First-principles data

crystal & space group & case & functional & remark & result & expt. \\
\hline
Co$_{7}$Ge$_{6}$Hf$_{4}$ & Im$\bar{3}$m & +1.5% (110) biaxial strain & DFT-PBE & - & D(E) averaged from about 0.4 eV below to about 0.4 eV above E$_{F}$ 0.498 states/eV per atom; total energy per atom referenced to zero strain 6.302 meV per atom & - \\
CuS$_{4}$V$_{2}$ & Fd$\bar{3}$m & P = 1.5 GPa & DFT (LDA) & - & net spin moment 0.4 μB per atom & - \\
GeO$_{8}$Si$_{2}$Sn & C2 & -2.4% (100) biaxial strain & DFT-PBE & - & atomic volume 16 Å³/atom & - \\
Al$_{4}$InN$_{6}$Sc & Cm & -3% (001) biaxial strain & DFT-PBE & - & total energy per atom referenced to zero strain 25.42 meV per atom; average in-plane stress (tensile positive) -11.69 GPa & - \\
cubic AlLaO$_{3}$ & - & - & PBEsol+D3(BJ) & - & atomic volume 11 Å³/atom & volume = 11.11 Å³/atom (diffraction) \\
GeO$_{2}$ & P$\bar{3}$m1 & - & r2SCAN+D3(BJ) & doubtful: it includes the strain energy of another functional's geometry & total energy with respect to the rutile-type structure 180.1 meV per atom & - \\
GeSi2 & C2/m & -3% biaxial strain in the (001) plane & SevenNet-0 (machine-learned potential) & - & atomic volume 21 Å³/atom & - \\
Cd$_{2}$MgO$_{6}$Zn$_{3}$ & C222 & ε$_{biax}$ = +1% in the (010) plane, all other strains zero & DFT-PBE & - & effective mass of electrons 0.12 m_0 & - \\
CuAu-ordered GaAs$_{0.5}$P$_{0.5}$ & - & -4.5% (001) biaxial strain & PET-OMat-S+D3(BJ) (machine-learned potential) & - & total energy per atom referenced to zero strain 36.02 meV per atom; average in-plane stress (tensile positive) -6.352 GPa & - \\
Al$_{6}$Cu$_{3}$IrRu$_{4}$ & Amm2 & +0.5% (001) biaxial strain & vdW-DF & - & D(E) averaged from about 0.4 eV below to about 0.4 eV above E$_{F}$ 0.489 states/eV per atom & - \\
Nb2Se5 & Pmm2 & - & DFT-PBE & - & D(E) averaged from about 0.4 eV below to about 0.4 eV above E$_{F}$ 0.480 states/eV per atom & - \\
C$_{2}$La$_{6}$SiZn & P4/mmm & - & SevenNet-l3i5 (machine-learned potential) & - & bulk modulus K 61 GPa & - \\
MnSe2 & Pnma & on the lattice of MnS2 & DFT-PBEsol & - & mean nearest-neighbour distance 2.321 Å; average nearest-neighbor distance at the 3-coordinate Se site 2.345 Å & - \\
AsInIr & F$\bar{4}$3m & - & PET-MAD-S 1.6 (machine-learned potential) & without LO-TO splitting & maximum zone-center phonon frequency (no LO-TO splitting) 165 cm⁻¹ & - \\
MoSe$_{3}$TeTi & - & ultrathin sheet, using the WMoSe$_{3}$Te cell parameters & DFT-PBEsol & doubtful & electron work function 5.4 eV & - \\
CoCu$_{3}$ & Pmmm & +3% (001) biaxial strain & SevenNet-l3i5 (machine-learned potential) & - & total energy per atom referenced to zero strain 19.90 meV per atom; average in-plane stress (tensile positive) 8.938 GPa & - \\
CuNSr & P6$_{3}$/mmc & - & DFT-PBEsol & - & atomic volume 15 Å³/atom & CuNSr (Pnma): volume = 17.92 Å³/atom (diffraction) \\
zincblende Si$_{0.5}$Ge$_{0.5}$ & - & - & MS2 & - & harmonic mean of the directional hole effective masses 0.190 m_0 & - \\
AgTi$_{2}$ & I4/mmm & +2% (001) biaxial strain & rev-vdW-DF2 & - & atomic volume 17 Å³/atom & - \\
GaAlN2 & P3m1 & -2.25% uniaxial strain along [11-20], other dimensions held & DFT-PBE & - & theoretical band gap E$_{g}$ 3.1 eV & - \\
CaO$_{6}$SrZr$_{2}$ & P4/mmm & - & MACE-MPA-0 (machine-learned potential) & without LO-TO splitting & maximum zone-center phonon frequency (no LO-TO splitting) 798 cm⁻¹ & - \\
HfMoSi & Pnma & +2.25% shear strain between [100] and [010] & DFT-PBE & - & theoretical band gap E$_{g}$ 0.0 eV & - \\
Co$_{2}$Li$_{9}$Sr & P6/mmm & - & DFT-PBEsol & - & crystal density 2.054 g/cm³; mean nearest-neighbour distance 2.623 Å; lattice parameter a 9.198 Å; c-axis lattice parameter 2.957 Å; average nearest-neighbor distance at the 2-coordinate Sr site 2.957 Å & - \\
Sn2GeSiO8 & P2/m & +0.75% biaxial strain in the (001) plane & DFT-PBEsol & - & theoretical band gap E$_{g}$ 1.0 eV & - \\
vacancy-ordered double perovskite Br$_{6}$K$_{2}$Sn & Fm$\bar{3}$m & -0.8% (001) biaxial strain & DFT-r2SCAN & - & total energy per atom referenced to zero strain 0.334 meV per atom; average in-plane stress (tensile positive) -0.172 GPa & - \\
ordered Mg$_{0.5}$Zn$_{0.5}$Se & Cm & [001] axis strained uniaxially by +2.4% & DFT-PBEsol & - & atomic volume 24 Å³/atom & - \\
SSe$_{5}$Sn$_{3}$ & - & ultrathin sheet & revTPSS & - & effective mass of electrons 0.33 m_0 & - \\
InBAs2 & R3m & - & DFT-PBE & - & D(E) averaged from about 0.2 eV below to about 0.2 eV above E$_{F}$ 0.116 states/eV per atom & - \\
Cu$_{2}$MnO$_{8}$V$_{3}$ & P31c & - & PBE+U & - & net spin moment 0.6 μB per atom & - \\
C$_{5}$Si$_{4}$Zr & R3m & - & DFT-PBE & - & atomic volume 12 Å³/atom & - \\
Ga$_{3}$Li$_{3}$NbO$_{8}$ & R$\bar{3}$m & - & PW91 & doubtful & D(E) averaged from about 0.4 eV below to about 0.4 eV above E$_{F}$ 0.243 states/eV per atom & - \\
BiGeSbTe4 & I-4m2 & - & PET-OMat-S (machine-learned potential) & - & lowest q = 0 optical phonon frequency ν$_{opt}$ (minus sign if imaginary) -89.11 cm⁻¹ & - \\